With DFT (r2SCAN), we obtain for SrPdBi2 (I4/mmm) (NSP calculation) a cell volume per atom of 28.7 Å³ per atom.

With DFT (r2SCAN), we obtain for MgB12H9 (C2/m) a cell volume per atom of 9.2 Å³ per atom.

Calculations on Ni2Ti3N3 (I4/mmm) with DFT-PBEsol yield a cell volume per atom of 9.8 Å³ per atom.

With DFT (r2SCAN), we obtain for Ni6Ir (P63/m) a cell volume per atom of 11.2 Å³ per atom.

With r2SCAN+rVV10, we obtain for YInHfTe5 (P21/c) a cell volume per atom of 33.6 Å³ per atom.

With r2SCAN+U, we obtain for spinel Cu2GeO4 a cell volume per atom of 10.2 Å³ per atom.

Calculations on ZrBe2C2 (P-3m1) with DFT (r2SCAN) yield a cell volume per atom of 9.4 Å³ per atom.

Calculations on PtGaSi2 (R-3m) with DFT (r2SCAN) yield a cell volume per atom of 18.5 Å³ per atom.

Calculations on IrP2O5 (C2/c) with r2SCAN+rVV10 yield a cell volume per atom of 11.5 Å³ per atom.

Calculations on rock-salt VN (Fm-3m) with DFT (r2SCAN) yield a cell volume per atom of 8.9 Å³ per atom. Experimentally, it has a volume of 8.82 Å³/atom (293 K, diffraction).

With r2SCAN+rVV10, we obtain for LiSrCuGeSe4 (I-4) a cell volume per atom of 23.5 Å³ per atom.

With r2SCAN+rVV10, we obtain for Cd3O2(TeO3) (P-1) a cell volume per atom of 14.2 Å³ per atom.

Calculations on AgSn2Bi3 (P-3m1) with r2SCAN+rVV10 yield a cell volume per atom of 28.9 Å³ per atom.

With r2SCAN+U, we obtain for La2NiInO6 (P21/c) a cell volume per atom of 12.8 Å³ per atom.

With DFT (r2SCAN), we obtain for BaCoTe3 (P21/c) a cell volume per atom of 31.6 Å³ per atom.

With DFT-PBEsol, we obtain for VRuAs (Pnma) a cell volume per atom of 14.0 Å³ per atom.

With r2SCAN+rVV10, we obtain for Ga3Bi5 (C2/m) (NSP calculation) a cell volume per atom of 29.3 Å³ per atom.

With DFT (r2SCAN), we obtain for ZrRuO4 (I41md) a cell volume per atom of 11.8 Å³ per atom.

With DFT (r2SCAN), we obtain for TiAu6 (Pnma) a cell volume per atom of 17.2 Å³ per atom.

Calculations on Ni3ScO6 (R-3) with DFT (r2SCAN) yield a cell volume per atom of 9.3 Å³ per atom.

With r2SCAN+rVV10, we obtain for zinc-blende GeSi a cell volume per atom of 21.2 Å³ per atom.

With r2SCAN+U, we obtain for β-cobalt pyroarsenate a cell volume per atom of 11.9 Å³ per atom. When Co2As2O7 (P-1) is measured, the volume is 11.81 Å³/atom (295 K, diffraction).

With DFT (r2SCAN), we obtain for Sr2B (P63/mmc) a cell volume per atom of 38.4 Å³ per atom.

With DFT (r2SCAN), we obtain for CaIn2TiO6 (R3) (NSP calculation) a cell volume per atom of 12.1 Å³ per atom.